DFT results

1. Y4AsO4Cl (P2/m, monoclinic), -1% [010] uniaxial strain: DFT (LDA) calculated Eg^dir 1.138 eV
2. indium monotelluride (P6_3/mmc, hexagonal), (0001) plane strained biaxially by -3.6%: PBE+D3(BJ) calculated Eg^dir 0.938 eV; vs measured: InTe (P63/mmc): band gap 1.8 eV (film, 2 layers, scanning tunnelling spectroscopy)